Simulation summary

GGA-PBEsol run on AlZnY₂C in P4/mmm, tetragonal finished: formation energy from the elements = -0.34 eV per atom
BEEF-vdW run on Ge2SSeTe2 in P3m1, on the lattice of Sn2SSeTe2 (remark: doubtful: it relaxed to a cell whose proportions differ from the given one's by over 8%) finished: computed band gap E_g = 0.00 eV
PET-OMat-S (machine-learned potential) run on Ti2W4CN5 in P3m1 (remark: without LO-TO splitting) finished: maximum zone-center phonon frequency (no LO-TO splitting) = 706 cm^-1
MS-PBEl run on zinc-blende BeS in F4̄3m, cubic finished: V/N = 14.6 Å³/atom
PET-OMat-S (machine-learned potential) run on MoPt2 in Immm, -1.6% biaxial strain in the (100) plane finished: V/N = 15.1 Å³/atom [observed: unstrained MoPt2 (Immm): volume 14.77 Å³/atom (diffraction)]
GGA-PBEsol run on Co₂MoTi₃ in Fmm2, orthorhombic finished: formation energy from the elements = -0.25 eV per atom
r²SCAN run on MgLuNO in P4/mmm, tetragonal finished: m_e* = 0.24 m0
HSE run on Y2CrN in R-3m, +1.5% biaxial strain in the (0001) plane finished: DOS near E_F (about ±0.2 eV) = 0.291 states/eV per atom, spin polarization near E_F = 12.53 %, maximum spin magnetic moment on a single atom = 4.393 μ_B, strain energy per atom = 5.292 meV/atom, half-trace of the in-plane stress tensor (compression negative) = 2.744 GPa
HSE06+D3(BJ) run on HfSeTe in P3m1, trigonal, +1% isotropic strain within the (0001) plane finished: computed band gap E_g = 0.19 eV
SCAN+rVV10 run on K6OSI2 in Fm-3m finished: V/N = 34.5 Å³/atom
r²SCAN run on Rh₂B₃ in P6₃/mmc, hexagonal finished: DOS near E_F (about ±0.2 eV) = 0.408 states/eV per atom
r²SCAN run on chalcopyrite GaCuSe₂, at 1 GPa finished: unit cell dimension a = 5.584 angstrom, unit-cell edge length c = 11.05 angstrom, density = 5.612 g cm⁻³, avg. NN distance r_NN = 2.403 angstrom, shortest bond length from Cu to its first coordination sphere = 2.397 angstrom, longest Cu–neighbour distance in the first coordination sphere = 2.397 angstrom [observed: GaCuSe2 (chalcopyrite, I-42d) at ambient pressure: a = 5.618, c = 11.01 Å (298 K), density 5.56 g/cm³]